DFT results

With DFT-r2SCAN, we obtain for Mg2B24C (P-4n2) a volume of 7.5 Å³/atom. With r²SCAN+rVV10, we obtain for PdGeS (P213) a volume of 17.1 Å³/atom. Calculations on Ta2ZnC (P63/mmc) with DFT-r2SCAN yield a volume of 14.2 Å³/atom. Calculations on potassium carbodiimide (P63mc) with DFT-r2SCAN yield a volume of 19.8 Å³/atom. Calculations on K2Na(IO3)3 (P3c1) with DFT-r2SCAN yield a volume of 17.4 Å³/atom. Calculations on YPtAs (P63/mmc) with r²SCAN+rVV10 yield a volume of 19.9 Å³/atom. With r²SCAN+rVV10, we obtain for Sn(NH3)Br2 (Cm) a volume of 18.6 Å³/atom. With DFT-r2SCAN, we obtain for BeTiO3 (R-3c) a volume of 9.0 Å³/atom. With r²SCAN+rVV10, we obtain for KPt (P63/mmc) a volume of 30.2 Å³/atom. With vdW-DF-cx, we obtain for BiBrF2 (R3m) a volume of 19.3 Å³/atom. Calculations on HgGaCl4 (P-1) with r²SCAN+D4 yield a volume of 27.3 Å³/atom. Calculations on SrIr3Ge2 (P6/mmm) with DFT-r2SCAN yield a volume of 17.7 Å³/atom. Calculations on SnBrF (Pnma) with r²SCAN+rVV10 yield a volume of 24.4 Å³/atom. With r²SCAN+rVV10, we obtain for Nb4CoP (P4/mcc) a volume of 15.5 Å³/atom. Measurements on Nb4CoP (P4/mcc) find a volume of 15.58 Å³/atom (diffraction). Calculations on LaLuCd2 (Fm-3m) with DFT-r2SCAN yield a volume of 27.5 Å³/atom. Calculations on Mg2PdIn2 (P4/mmm) with r²SCAN+rVV10 yield a volume of 20.1 Å³/atom.